Calculated properties

When MnGaGe (Cu2Sb type, P4/nmm) is measured, the ordered moment is 1.66 μB (for Mn, M(I) site). According to PBEsol, MnGaGe (P4/nmm) (AFM, alternating (110) planes) has an electronic DOS in a window of about ±0.4 eV centered on the Fermi energy of 0.714 states/eV per atom, a maximum local spin moment of 1.497 μ_B and an energy relative to the FM-initialized state of 61.21 meV per Mn atom.

According to HSE06, HgSnSeTe (R3m) (remark: doubtful: it includes the strain energy of another functional's geometry) has a formation energy from the elements of -0.20 eV per atom.

At the vdW-DF2 level, Pt2Mg3 (P-3m1) shows an electronic DOS in a window of about ±0.2 eV centered on the Fermi energy of 0.378 states/eV per atom, a G_Hill of 31.56 GPa, a VRH-averaged elastic modulus E of 83.02 GPa, a C11 of 114.6 GPa, a C12 of 54.46 GPa and a C13 of 53.52 GPa.

According to PET-OMAD-S (machine-learned potential), MgHg2Te3 (P-3m1) has a formation energy from the elements of -0.28 eV per atom.

At the PBEsol level, HfTa2SiC4 (P3m1) shows an electronic DOS in a window of about ±0.2 eV centered on the Fermi energy of 0.532 states/eV per atom, a G_Hill of 63.61 GPa, a VRH-averaged elastic modulus E of 171.9 GPa, a C11 of 305.8 GPa, a C12 of 133.4 GPa and a C13 of 151.8 GPa.

According to AM05, YZrN2 (P4/mmm) has an atomic volume of 12.9 Å^3/atom.

At the PBEsol level, MoCoCu2 (P4/mmm) shows an atomic volume of 12.2 Å^3/atom.

At the r2SCAN level, PtPdGeSi (P4mm) shows a mass per unit volume of 11.01 g/cm³, a mean nearest-neighbour distance of 2.469 Å, a lattice constant a of 3.490 Å, a length of lattice vector c of 4.982 Å and a mean bond length between the Pd site and its 10 nearest neighbours of 2.729 Å.

When HgSe (F-43m) is measured, the volume is 27.98 Å³/atom (diffraction). At the BLYP level, wurtzite HgSe (P63mc) shows an atomic volume of 33.1 Å^3/atom.

According to PBEsol, BaPbTi2O6 (Amm2) (pressure: 10 GPa) has a maximum first-shell Ti–neighbour separation r_max of 2.000 Å and a (V − V_0)/V_0 of -6.153 %.

At the r2SCAN level, Fe2PtB2 (P4/mbm) (remark: doubtful) shows an atomic volume of 10.0 Å^3/atom.

According to PET-MAD-S 1.6 (machine-learned potential), Ti3NbSiC2 (Cmcm) has a G_Hill of 118.1 GPa, a VRH-averaged elastic modulus E of 292.4 GPa, a ν_VRH of 0.238, a longitudinal wave velocity of the polycrystalline aggregate of 8.023 km s⁻¹, a polycrystalline transverse sound velocity of 4.707 km s⁻¹ and a θ_D from elastic constants of 663.4 K.

According to WC, BaRhTeO6 (P312) has a spin polarisation of the electronic states near the Fermi level of -87.91 % and a maximum local spin moment of 0.580 μ_B.

At the LDA level, TaNb2WSe8 (Pmm2) shows an electronic DOS in a window of about ±0.4 eV centered on the Fermi energy of 0.582 states/eV per atom.

At the r2SCAN level, TiTa2W6 (P-31m) shows a mass per unit volume of 17.09 g/cm³, a mean nearest-neighbour distance of 2.739 Å, a lattice constant a of 7.796 Å, a length of lattice vector c of 2.794 Å and a mean bond length between the W site and its 14 nearest neighbours of 2.954 Å.

At the r²SCAN+D3(BJ) level, NbMo3Se7Te (P3m1) (+1% equibiaxial strain in (0001)) shows an energy relative to the unstrained structure of 2.582 meV atom⁻¹ and an average in-plane normal stress (+ tensile, − compressive) of 2.049 GPa.